crystal; symmetry; case; measured; theory; remark; result
NbW2 (001); I4/mmm; film 4.8 angstroms in thickness; -; PET-OMat-S (machine-learned potential); -; surface energy 3.97 J/m²
LiMnNaO8Ta3; R3m; -; -; DFT (r2SCAN); doubtful: it includes the strain energy of another functional's geometry; formation enthalpy -2.54 eV/atom
AgClLi3P (11-20); R3m; film 3.5 angstroms in thickness; -; WC; -; calculated E_gap 1.30 eV
HfN2Ta; Amm2; -; -; DFT-PBEsol; -; "unit cell dimension a 5.480 Å; lattice parameter b 9.081 Å; cell parameter along the c axis 5.248 Å"
GeN8Si2Zr3; Pm; -; -; MACE-MPA-0 (machine-learned potential); -; formation enthalpy -0.95 eV/atom
Cd4SSe3; P3m1; neutral Cd monovacancy (site 3 of 4), periodic cell with 32 atoms; -; DFT (r2SCAN); -; "average outward displacement of the defect's nearest neighbors -0.165 Å; maximum change in position of a host atom 0.260 Å"
β-diniobium nitride; -; -; formation enthalpy = -255.6 kJ/mol (298.15 K, combustion bomb calorimetry); PET-MAD-S 1.6 (machine-learned potential); -; formation enthalpy -1.05 eV/atom
rhombohedral germanium selenide (11-20); R3m; film 3.9 angstroms in thickness; GeSe (Pnma): electron affinity = 4.27 eV (ionisation energy less the band gap); HSE06@PBE; -; electron affinity 3.74 eV
HfZrO4; P21/c; (010) surface, 9.8 Å film; -; DFT-PBEsol; -; electron affinity 3.67 eV
MoNb2W (010); Cmmm; film 4.5 angstroms in thickness; -; DFT-PBEsol; -; calculated E_gap 0.00 eV
CdMgO4Zn2; I4/mmm; -; -; DFT-PBEsol; -; formation enthalpy -1.60 eV/atom
Pt2Al3; P-3m1; (10-10) surface, 7.3 Å film; -; DFT-PBEsol; -; work function Φ 4.77 eV